DFT results

HfMn3P2 in I4mm, on the lattice of HfTi3P2 by PBEsol+DMFT -> long-time d-shell moment in the paramagnet (maximum over sites) 3.446 μ_B, maximum short-time (τ = 0) d-shell moment 3.619 μ_B
AgCuSn in #44 by PET-OMat-S (machine-learned potential) -> cell volume per atom 18 Å³ per atom
rock-salt calcium oxide in #225, (110) biaxial strain, ε = -2% by PBEsol0 -> cell volume per atom 13 Å³ per atom [expt.: unstrained CaO (Fm-3m): volume 13.91 Å³/atom (diffraction)]
Ga3P2As in #25 by HSE06 hybrid DFT -> calculated minimum direct band gap 2.168 eV
BCl in #137, under 0.5 GPa pressure by rVV10 -> min. optical phonon freq. at Γ (imag. as negative) 29.74 cm-1
Mg5STe4 in I-4m2 by r2SCAN meta-GGA -> CBM effective mass 0.27 m₀
Zr2S2SeTe in #156 by rVV10 -> bulk modulus 34 GPa
NaTl3Br4 in Cmmm by GGA-PBEsol -> cell volume per atom 33 Å³ per atom
PtCuZn4 in C2/m by r2SCAN meta-GGA -> intrinsic resistivity at 300 K 9 μΩ-cm
VZnAl2 in #119 by optPBE-vdW -> cell volume per atom 15 Å³ per atom
Mg2VAs3 in Cmc21 by r2SCAN meta-GGA -> ΔHf -0.4 eV atom⁻¹
HfRuCu4 in F-43m by SOGGA11 -> N(E) within ~0.2 eV of EF 1.019 states/eV per atom